Experimentally, MoTe2 (P63/mmc) has a highest zone-centre phonon of 290 cm⁻¹ (micro-Raman). We ran r2SCAN+rVV10 on 2H-MoTe2 (P63/mmc) (remark: without LO-TO splitting) and found that its ω_max(Γ) is 292 1/cm.
We ran PET-OMat-S+D3(BJ) (machine-learned potential) on monoclinic MgV2I6 (C2/m) (remark: without LO-TO splitting) and found that its ω_max(Γ) is 248 1/cm.
When rhombohedral CdIn2SnO6 (R3) (+1.5% uniaxial strain along [1-100]) is calculated with DFT (r2SCAN) (remark: without LO-TO splitting), the ω_max(Γ) is 617 1/cm.
When trigonal Mg3STe2 (P-3m1) is calculated with DFT (PBEsol) (remark: without LO-TO splitting), the ω_max(Γ) is 302 1/cm.
When tetragonal CdSiBi2 (I-42d) (+2% uniaxial strain along [100]) is calculated with PET-OMat-S (machine-learned potential) (remark: without LO-TO splitting), the ω_max(Γ) is 279 1/cm.
When rhombohedral ordered Hg0.25Zn0.75Se0.25Te0.75 (R3m) is calculated with SevenNet-l3i5 (machine-learned potential) (remark: without LO-TO splitting), the ω_max(Γ) is 190 1/cm.
When tetragonal Bi2O2Se (I4/mmm) (+2.4% shear strain between [100] and [001]) is calculated with DFT (r2SCAN) (remark: without LO-TO splitting), the ω_max(Γ) is 436 1/cm.
We ran MACE-MPA-0+D3(BJ) (machine-learned potential) on CdHgZn3S3Te2 (Cm) (remark: without LO-TO splitting) and found that its ω_max(Γ) is 304 1/cm.